Calculated properties

Calculations on TiMo3Ga2C2 (P3m1) with PBEsol yield an elastic stiffness coefficient c33 of 309.8 GPa, an elastic stiffness coefficient c44 of 144.6 GPa, a Poisson's ratio (Voigt–Reuss–Hill average) of 0.255, a longitudinal wave velocity of the polycrystalline aggregate of 6.610 km/s, a polycrystalline transverse sound velocity of 3.792 km/s and a Debye temperature Θ_D from the average sound velocity of 533.4 K. In experiments on ZrTe2 (P-3m1), a = 3.94 Å (CdI2 type) and the density is 6.38 g/cm³. Calculations on 1T-ZrTe2 (P-3m1) with r²SCAN+D3(BJ) yield an a-axis lattice constant of 3.983 Å, a unit cell dimension c of 6.712 Å, a density of 6.239 g/cc, a mean NN distance of 2.901 Å and a mean separation ⟨d⟩ between tellurium and its 3 closest neighbors of 2.901 Å. With WC, we obtain for Ba2Ca3Bi2O2 (P-4m2) (remark: doubtful: the cell and its end members may not have kept one structure) a mixing energy relative to Ba5Bi2O2 and Ca5Bi2O2 in the P4/mmm structure of 54.60 meV/atom. Calculations on CdHg3S2Te2 (R3m) with r²SCAN yield an a-axis lattice constant of 4.418 Å, a unit cell dimension c of 43.36 Å, a density of 7.024 g/cc and a mean NN distance of 2.656 Å. With HSE06, we obtain for Ca3MgPSbI2 (Pm) a calculated direct band gap of 1.421 eV. Calculations on Hf3ZrTi2Au3Cu3 (Cmm2) (ε_[001] = +1.2%, uniaxial) with PBEsol yield a minimum optical phonon frequency ω_min at the Γ point (imaginary modes negative) of 53.10 cm⁻¹. Calculations on Na3VH6 (R-3) (at the lattice parameters of Na3CrH6) with r²SCAN (remark: doubtful: the run may have ended in a false, metastable or unconverged electronic or spin state) yield a density of states N(E) averaged over approximately E_F ± 0.2 eV of 0.527 states/eV per atom and a spin polarization near E_F of 100 %. Calculations on SrCu2SiS3Se (P1) (biaxially strained by -0.8% in the (001) plane) with PBEsol yield a calculated band gap of 1.6 eV. Calculations on Ta3NbCo4Ge4 (P-43m) (+1% uniaxial strain along [110]) with r²SCAN yield a ΔE vs. the undeformed cell of 1.351 meV/atom and a σ (uniaxial, tension positive) of 2.856 GPa. As measured, TiN (Fm-3m) has a volume of 9.51 Å³/atom (diffraction). With GFN1-xTB (tight binding), we obtain for TiN (P-62m) a V/N of 10 Å3/atom. With PET-OMat-S (machine-learned potential), we obtain for Pb4SSe2Te (R3m) a V/N of 31 Å3/atom. Calculations on Al2GaB2P5 (Cm) (ε_[010] = +1.5%, uniaxial) with rSCAN yield a calculated direct band gap of 0.924 eV.